Computed values

formula; space group; case; method; remark; result; experimental value
tetragonal CuKO; P4/mmm; -; DFT-LDA; -; electron effective mass 0.54 m_e; -
cubic AlCuPt; F4̄3m; -; DFT (r2SCAN); -; volume 15.5 Å³/atom; -
trigonal C₃Si₃Sn₂Zr₂; P3m1; -; PW91; doubtful: it includes the strain energy of another functional's geometry; formation energy 0.28 eV/atom; -
Cu3Au-type Pt₃Zn; -; +2% uniaxial strain along [001]; DFT (PBEsol); doubtful; mean Fermi velocity 4.064 10⁵ m/s; -
MoVS2Se2; P3m1; -; r²SCAN+rVV10; -; "density of states within about 0.2 eV of the Fermi level 0.131 states/eV per atom; spin polarisation near the Fermi level -47.89 %; largest spin moment on one atom 1.007 μB"; -
trigonal Ge₂Si₅Sn₅; P3m1; -; PET-OMat-S (machine-learned potential); -; lowest optical phonon at the zone centre (negative if imaginary) 28.18 cm⁻¹; -
monoclinic GeN₄SiZn₂; P2₁; -2% uniaxial strain along [100]; DFT (PBE); -; calculated band gap 2.53 eV; -
half-Heusler BiNiY; F4̄3m; -; DFT (PBEsol); -; lowest optical phonon at the zone centre (negative if imaginary) 152.6 cm⁻¹; -
tetragonal AsIn₂P; P4̄m2; -; DFT (PBE); -; "density 4.973 g/cm³; mean distance to the nearest neighbour 2.615 Å; lattice constant a 4.294 Å; lattice constant c 6.076 Å; mean distance from the In site to its 4 nearest neighbours 2.630 Å"; -
W2SSe3; P-6m2; -; rev-vdW-DF2; -; formation energy -0.65 eV/atom; -
Ag; -; -; optB88-vdW; -; "elastic constant C44 47.73 GPa; Poisson's ratio (Hill average) 0.372; longitudinal speed of sound in a polycrystal 3.649 km/s; transverse speed of sound in a polycrystal 1.649 km/s; elastic Debye temperature 212.0 K"; C44 = 46 GPa (single crystal, 300 K), Poisson's ratio = 0.367 (fcc), longitudinal speed of sound = 3.7 km/s (isotropic material), transverse speed of sound = 1.61 km/s (isotropic), Debye temperature = 215 K (fcc, 298 K)
zinc-blende AlP; F-43m; +1.6% biaxial strain in the (001) plane; DFT-LDA; -; hole mass (harmonic mean over directions) 0.352 m_e; -
hexagonal B₆N₅Sb; P6̄m2; -; r²SCAN+rVV10; -; density of states within about 0.4 eV of the Fermi level 0.095 states/eV per atom; -
tetragonal CdPbSe₂; P4/mmm; -; LAK; -; density of states within about 0.2 eV of the Fermi level 0.098 states/eV per atom; -
tetragonal BiO₆Sr₂V; P4/mmm; -; MACE-MPA-0 (machine-learned potential); not the ground state; volume 14.5 Å³/atom; -
HfS₁₂Sn₄Zr; -; sheet, +4% uniaxial strain along a shortest lattice vector; LAK; -; electron affinity 5.50 eV; -
FePd; R-3m; -; PW91; -; magnetic moment 1.61 μB/atom; Fe0.5Pd0.5 (alloy, Fm-3m): saturation moment per atom = 1.604 μB
trigonal Al₄SSe₂Te; P3m1; -; PBE+D3; -; electron effective mass 0.57 m_e; -
trigonal CHfSiSn; P3m1; -; rev-vdW-DF2; -; "density of states within about 0.2 eV of the Fermi level 0.574 states/eV per atom; mean Fermi velocity 2.866 10⁵ m/s"; -
hexagonal C₂SiSn; P6₃mc; -1% uniaxial strain along [0001]; B3LYP; -; calculated band gap 2.58 eV; -
rhombohedral Co₃Ir; R3̄m; -; DFT (PBE); -; formation energy 0.08 eV/atom; -
SeZn; -; -; PET-MAD-S 1.6+D3(BJ) (machine-learned potential); -; volume 22.3 Å³/atom; volume = 22.55 Å³/atom (diffraction)
hexagonal AgAsCa; P6̄2m; -1.6% biaxial strain in the (0001) plane; PBE+D3(BJ); -; volume 20.4 Å³/atom; unstrained AgAsCa (P-62m): volume = 21.32 Å³/atom (diffraction)
hexagonal BiC₂GaTi₄; P6̄m2; +1.5% uniaxial strain along [0001]; RPBE; -; "density of states within about 0.2 eV of the Fermi level 0.501 states/eV per atom; energy relative to the unstrained cell 1.441 meV/atom; uniaxial stress, positive in tension 2.588 GPa"; -
cubic AlIn₃N₄; P4̄3m; -; revPBE; -; formation energy -0.22 eV/atom; -
monoclinic O₆ThZr₂; C2/m; on the lattice of ThTi2O6; DFT (r2SCAN); -; calculated band gap 4.79 eV; -
orthorhombic Hf₃O₈W; Amm2; -; DFT (PBEsol); -; volume 10.5 Å³/atom; -
tetragonal GeSiSn₂; P4̄m2; at 4.5 GPa; DFT (PBEsol); -; change in volume -6.528 %; -
tetragonal Ge₂HfNbO₈; I4̄m2; -; MACE-MPA-0 (machine-learned potential); -; "shear modulus (Hill average) 78.58 GPa; Young's modulus (Hill average) 208.3 GPa; elastic constant C11 347.3 GPa; elastic constant C12 76.04 GPa; elastic constant C13 138.8 GPa; elastic constant C33 414.1 GPa"; -
rhombohedral BaNi₂O₈P₂; R3̄; -; revPBE; -; magnetic moment 0.00 μB/atom; -
cubic NbRu₂; Fd3̄m; -; DFT (PBE); -; volume 15.6 Å³/atom; -
gamma-Cl₈Na₂Ti₃; -; -; HSEsol; -; calculated band gap 1.54 eV; -